Calculations on vacancy-ordered double perovskite Cs₂SnI₆ with DFT-r2SCAN yield a volume of 46.1 Å³ per atom. As measured, it has a volume of 43.67 Å³/atom (293 K, diffraction).

With DFT-r2SCAN, we obtain for NaCl-type YbSe an energy of formation of -2.27 eV per atom. Experimentally, YbSe (Fm-3m) has a formation enthalpy of -443.9 kJ/mol, or -2.3 eV/atom (298 K, mean of second and third law, EuSe thermal functions used, Knudsen weight loss).

With revPBE, we obtain for perovskite RbMnF₃ [Pm3̄m] an energy of formation of -2.49 eV per atom.

Calculations on wurtz-stannite Li₂CdGeS₄ with revPBE+D3 yield an energy of formation of -0.91 eV per atom.

With r2SCAN+rVV10, we obtain for KAg₂PS₄ [I4̄2m] a volume of 22.1 Å³ per atom. In experiments on it, the volume is 22.56 Å³/atom (diffraction).

Calculations on olivine-type Cd₂GeO₄ with HSE06+D3 yield a lattice constant a of 11.095 Å, a lattice constant b of 6.552 Å and a lattice constant c of 5.188 Å. Experimentally, Cd2GeO4 (Pnma) has a = 11.12, b = 6.57, c = 5.19 Å (diffraction, on the paper's own axes).

With rVV10, we obtain for CePt₂ [Fd3̄m] an energy of formation of -0.99 eV per atom.

Calculations on wurtzite InN with vdW-DF-cx yield a calculated band gap of 0.00 eV. Experimentally, it has a band gap of 0.7 eV (300 K, direct).

Calculations on CdCl2-type NiCl₂ with DFT-r2SCAN yield a lattice constant a of 3.469 Å and a lattice constant c of 17.983 Å. Experimentally, it has a = 3.483 Å (CdCl2 type).

With optB88-vdW, we obtain for LiLuF₄ [I4₁/a] an energy of formation of -3.93 eV per atom.

With SCAN, we obtain for monoclinic KLuW₂O₈ a lattice constant a of 10.584 Å, a lattice constant b of 10.194 Å, a lattice constant c of 7.494 Å and a cell angle β of 130.89 degrees. As measured, it has a = 10.576, b = 10.214, c = 7.487 Å (single crystal, single-crystal X-ray diffraction, on the paper's own axes).

With DFT-PBEsol, we obtain for D022 NbAl₃ an energy of formation of -0.43 eV per atom.